Calculated properties

At the DFT (r2SCAN) level, pyrochlore yttrium pyrogermanate (remark: without LO-TO splitting) shows a top zone-centre optical mode of 753 cm^-1.
At the r²SCANh level, ilmenite sodium bismuthate (space group R-3) (remark: without LO-TO splitting) shows a top zone-centre optical mode of 590 cm^-1.
At the DFT (r2SCAN) level, Ba₅W₂N₇ (space group P-1) (remark: without LO-TO splitting) shows a top zone-centre optical mode of 878 cm^-1.
According to r²SCAN0, strontium tetraborate (space group Pmn2₁) (remark: without LO-TO splitting) has a top zone-centre optical mode of 1393 cm^-1.
According to HSEsol, Li₂GeTe₃ (space group Cmc2₁) (remark: without LO-TO splitting) has a top zone-centre optical mode of 337 cm^-1.
At the DFT (r2SCAN) level, Sr₃GaN₃ (space group P6₃/m) (remark: without LO-TO splitting) shows a top zone-centre optical mode of 593 cm^-1.
According to DFT (r2SCAN), CsPt₂S₃ (space group R-3m) (remark: without LO-TO splitting) has a top zone-centre optical mode of 351 cm^-1.
According to hybrid DFT (HSE06), Al2MoO6 (space group P42/mnm) (remark: without LO-TO splitting) has a top zone-centre optical mode of 897 cm^-1.
According to r²SCAN+U, ferroferric oxide (space group Cmcm) (remark: without LO-TO splitting) has a top zone-centre optical mode of 617 cm^-1. Experiment gives Fe3O4 (cubic spinel (above Verwey transition), Fd-3m) a highest zone-centre phonon of 670 cm⁻¹ (single crystal, 150 K, polarized Raman scattering).
According to r²SCANh, Ba₃SeO₆ (space group R-3) (remark: without LO-TO splitting) has a top zone-centre optical mode of 721 cm^-1.
At the DFT (r2SCAN) level, Li₂ZrTeO₆ (space group R3) (remark: without LO-TO splitting) shows a top zone-centre optical mode of 810 cm^-1.
According to r²SCAN+U, fresnoite-type Tl₂V₃O₈ (remark: without LO-TO splitting) has a top zone-centre optical mode of 1009 cm^-1.
According to hybrid DFT (HSE06), Ca₃Mg₅Si₈O₂₄ (space group P1) (remark: without LO-TO splitting) has a top zone-centre optical mode of 1137 cm^-1.
At the r²SCANh level, Mg₂CdSe₃ (space group Cc) (remark: without LO-TO splitting) shows a top zone-centre optical mode of 300 cm^-1.
According to r²SCAN+rVV10, Bi2TeS2 (space group R3m) (remark: without LO-TO splitting) has a top zone-centre optical mode of 244 cm^-1.
According to r²SCAN+rVV10, NaInSe₂ (space group Fd-3m) (remark: without LO-TO splitting) has a top zone-centre optical mode of 202 cm^-1.